Simulation summary

Within r²SCAN, PdZrF6 (R-3) (at 4.5 GPa) is found to have an atomic volume of 13.1 A^3/atom. InW2C (P63/mmc) was studied in r²SCAN, where its enthalpy of formation equals 0.23 eV/atom. NiPt2Ti3Si3 (P3m1) was studied in r²SCAN, where its hole effective mass (harmonic mean over directions) equals 2.054 m_e, its Voigt–Reuss–Hill shear modulus equals 82.37 GPa, its modulus of elasticity (Hill average) equals 213.6 GPa, its C11 equals 291.6 GPa and its C12 equals 121.6 GPa. PdCoSi4 (P4/mmm) was studied in PBEsol, where its C33 equals 211.0 GPa, its C44 equals 73.94 GPa, its Poisson's ratio (Voigt–Reuss–Hill average) equals 0.355, its speed of sound (longitudinal, polycrystalline) equals 6.534 km/s, its aggregate shear-wave velocity VS equals 3.099 km/s and its Debye characteristic temperature from elastic data equals 430.9 K. Within r2SCAN+rVV10, α-GeSe (+1.5% axial strain in the [010] direction) is found to have a lattice parameter a of 11.00 Å, a b lattice parameter of 3.861 Å, a cell length c of 4.471 Å, a density of 5.302 g cm⁻³, an average nearest-neighbor distance of 2.551 Å and a smallest first-neighbour distance of selenium of 2.551 Å. Experimentally, GeSe (Pnma) has a = 10.82, b = 3.85, c = 4.4 Å (diffraction, on the paper's own axes). Experimentally, unstrained GeSe (orthorhombic, Pnma) has a density of 5.52 g/cm³. Within evGW0@r2SCAN, C5H10N2O5 (C2/c) is found to have a calculated band gap of 8.72 eV. Within r²SCAN, Ag2Al2SeS3 (C2) is found to have a me* of 0.22 m_e. Within MACE-MPA-0 (machine-learned potential), CrCa3O6 (R3) is found to have an atomic volume of 13.1 A^3/atom. InIrZrMg (F-43m) was studied in r2SCAN+rVV10, where its hole effective mass (harmonic mean over directions) equals 0.542 m_e. GaAgAu4 (Cmmm) was studied in HSE06, where its enthalpy of formation equals -0.07 eV/atom. Within PBEsol, NbRh7 (Fm-3m) is found to have an atomic volume of 13.9 A^3/atom. SiSe2 (Ibam) (at 2 GPa) was studied in HSE06+D3 (remark: doubtful: two programs disagree under rev-vdW-DF2), where its b lattice parameter equals 9.500 Å. Measurements on SiSe2 (Ibam) find b = 9.68 Å (quoted from Pearson's Handbook, on the paper's own axes). Within r²SCAN, Zn2Pb4Se3Te3 (C2/m) (pressurized to 3 GPa) is found to have a longest center-to-vertex distance in the Pb coordination polyhedron of 3.284 Å and a volume change of -9.124 %. Within PET-OMat-S (machine-learned potential), Al4CuCoRh2 (R-3m) (remark: without LO-TO splitting) is found to have a maximum zone-center phonon frequency (no LO-TO splitting) of 323 cm⁻¹. Within r²SCAN, YbCu2 (Fd-3m) is found to have a density of 10.46 g cm⁻³, an average nearest-neighbor distance of 2.711 Å, a lattice parameter a of 7.250 Å and a mean Cu-site bond distance (CN = 6) of 2.563 Å. Within WC, Mn4WZr (F-43m) is found to have a density of states within about 0.2 eV of the Fermi energy of 1.693 states/eV per atom. Within HSE06, YPO4 (P6222) is found to have a me* of 0.61 m_e. Within r²SCAN, Ti3Pd5 (P4/mmm) is found to have a lattice parameter a of 3.275 Å, a cell length c of 11.45 Å, a density of 9.135 g cm⁻³, an average nearest-neighbor distance of 2.659 Å, a smallest first-neighbour distance of titanium of 2.608 Å and a longest center-to-vertex distance in the Ti coordination polyhedron of 3.275 Å. In the lab, it shows a = 3.263, c = 11.436 Å (tetragonal tP8). Within r²SCAN, Hf3GeSn2 (P3m1) is found to have a density of states within about 0.4 eV of the Fermi energy of 0.810 states/eV per atom. NaAuS (Cmcm) was studied in LDA, where its calculated band gap equals 1.85 eV. Within GLLB-SC, AgNCO (Cmcm) (pressurized to 8 GPa) is found to have a me* of 0.58 m_e. NiO (Fm-3m) (+1.6% biaxial strain in the (001) plane) was studied in SevenNet-0 (machine-learned potential) (remark: not the ground state), where its atomic volume equals 9.6 A^3/atom. Experiment gives unstrained NiO (Fm-3m) a volume of 9.11 Å³/atom (diffraction). Within PBEsol, NbAlO4 (P21212) is found to have a lowest ω_opt(Γ) (< 0 if imaginary) of 132.8 cm⁻¹, a one-third of the trace of the high-frequency dielectric tensor of 5.524 and a directionally averaged long-wavelength refractive index of 2.350. Within HSE06, LiNaGeTeO6 (R3) (under biaxial strain of -1% in the (0001) plane) is found to have an atomic volume of 11.6 A^3/atom. PdCaSi (P21/c) was studied in PBEsol, where its atomic volume equals 19.0 A^3/atom. Within v2-sregTM, CuAg (P4/mmm) (remark: doubtful) is found to have an average electron speed at the Fermi level of 11.79 10⁵ m/s. LiCsSe (Cmcm) was studied in PBEsol, where its density equals 3.225 g cm⁻³, its average nearest-neighbor distance equals 2.749 Å, its lattice parameter a equals 5.204 Å, its b lattice parameter equals 16.24 Å, its cell length c equals 5.332 Å and its mean Li-site bond distance (CN = 4) equals 2.510 Å. CuCo3Zr8 (C222) (under biaxial strain of -0.5% in the (010) plane) was studied in MACE-MPA-0 (machine-learned potential), where its strain energy equals 0.355 meV atom⁻¹ and its mean in-plane normal stress in the tension-positive convention equals -0.608 GPa. Within PBEsol, AgAcSO6 (P312) is found to have a lowest ω_opt(Γ) (< 0 if imaginary) of -165.5 cm⁻¹, a reflectance (589 nm) of 33.55 %, a refractive index n (λ = 589 nm) of 0.943, an Im(ñ) at 589 nm of 1.379, a refractive index n (λ = 193 nm) of 2.106 and an Im(ñ) at 193 nm of 0.436. LuSF (R-3m) (sheared by +2.25% between the [0001] and [11-20] axes) was studied in PBEsol, where its lowest ω_opt(Γ) (< 0 if imaginary) equals 42.98 cm⁻¹, its one-third of the trace of the high-frequency dielectric tensor equals 5.201 and its directionally averaged long-wavelength refractive index equals 2.281. Heusler SnCo2Hf (Fm-3m) was studied in rSCAN, where its density of states within about 0.2 eV of the Fermi energy equals 0.181 states/eV per atom, its average electron speed at the Fermi level equals 5.462 10⁵ m/s, its spin polarisation in the vicinity of the Fermi level equals 99.52 % and its max. atomic spin moment ms equals 1.182 μ_B. Within PBEsol, Sn2Pb3MgS6 (P3m1) (under biaxial strain of -0.5% in the (0001) plane) is found to have a strain energy of 0.351 meV atom⁻¹ and a mean in-plane normal stress in the tension-positive convention of -0.445 GPa.